DFT results

Task: estimate the rev-vdW-DF2 result for Mo3NbS8 (P-6m2, #187).
Answer: cell volume per atom 18.1 Å³/atom

Task: estimate the DFT (PBE) result for CsCl-type HfPt.
Answer: cell volume per atom 18.5 Å³/atom
Experimentally, HfPt (Pm-3m) has a volume of 16.85 Å³/atom (diffraction).

Task: estimate the DFT (PBEsol) result for Ir3Ge7 (Im-3m, #229) (-0.5% uniaxial strain along [001]).
Answer: cell volume per atom 16.3 Å³/atom

Q: What does DFT (PBEsol) give for HfN (P63/mmc, #194)?
A: The cell volume per atom is 11.3 Å³/atom.
Experimentally, HfN (Fm-3m) has a volume of 11.53 Å³/atom (diffraction).

Task: estimate the BLYP result for Mg3SeTe2 (P3m1, #156).
Answer: cell volume per atom 33.0 Å³/atom

Task: estimate the PW91 result for stannite Cu2HgSiTe4 (I-42m, #121) (-0.75% uniaxial strain along [110]).
Answer: cell volume per atom 28.7 Å³/atom

Q: What does PET-OMat-S (machine-learned potential) give for Cd2PF (R-3m) (at 10 GPa)?
A: The cell volume per atom is 15.4 Å³/atom.

Q: What does PET-OMat-S (machine-learned potential) give for Ti3Ru2Al3 (Pmm2, #25) (+0.8% uniaxial strain along [100])?
A: The cell volume per atom is 15.1 Å³/atom.

Q: What does DFT (PBEsol) give for Ta3Sn (Pm-3n)?
A: The cell volume per atom is 18.2 Å³/atom.
Experiment gives it a volume of 18.36 Å³/atom (diffraction).

Q: What does DFT (PBE) give for TiPbCSn (P3m1)?
A: The cell volume per atom is 21.4 Å³/atom.

Task: estimate the DFT (PBEsol) result for kesterite-type MgCu2SnS4.
Answer: cell volume per atom 20.2 Å³/atom

Task: estimate the MACE-MPA-0 (machine-learned potential) result for Al2NP (P3m1, #156).
Answer: cell volume per atom 15.2 Å³/atom

Q: What does DFT (PBEsol) give for Fe2CoCu (Cmcm, #63)?
A: The cell volume per atom is 11.0 Å³/atom.

Q: What does PET-MAD-S 1.6 (machine-learned potential) give for Zr4CN3 (Pm-3m, #221) (-1.5% biaxial strain in the (001) plane)?
A: The cell volume per atom is 12.1 Å³/atom.

Task: estimate the MACE-MPA-0 (machine-learned potential) result for LiIrF6 (R-3).
Answer: cell volume per atom 14.4 Å³/atom
When it is measured, the volume is 12.60 Å³/atom (diffraction).

Task: estimate the PBE+D3(BJ) result for CdSn2Zn3O6 (Pmm2).
Answer: cell volume per atom 15.7 Å³/atom

Q: What does DFT (PBE) give for Sn2Si3CGe4 (R3m) (+3% biaxial strain in the (0001) plane)?
A: The cell volume per atom is 23.4 Å³/atom.

Task: estimate the DFT (LDA) result for SnReS4 (P-6m2, #187).
Answer: cell volume per atom 18.9 Å³/atom

Q: What does WC give for TiNi (P-6m2, #187) (at 7.5 GPa)?
A: The cell volume per atom is 12.5 Å³/atom.
Experimentally, TiNi (P21/m) at ambient pressure has a volume of 13.70 Å³/atom (diffraction).

Task: estimate the PET-OMAD-S (machine-learned potential) result for In2GaPAs2 (Immm) (at 2 GPa).
Answer: cell volume per atom 20.1 Å³/atom

Q: What does DFT (PBEsol) give for rock-salt YSb?
A: The cell volume per atom is 28.6 Å³/atom.
Experimentally, it has a volume of 29.28 Å³/atom (diffraction).

Task: estimate the r2SCAN+D3(BJ) result for α-BiI.
Answer: cell volume per atom 40.7 Å³/atom
In the lab, it shows a volume of 39.31 Å³/atom (diffraction).

Q: What does DFT (PBEsol) give for In4Al2NSb5 (P3m1, #156)?
A: The cell volume per atom is 29.5 Å³/atom.

Task: estimate the DFT (PBE) result for SnSiC2 (P3m1, #156).
Answer: cell volume per atom 13.4 Å³/atom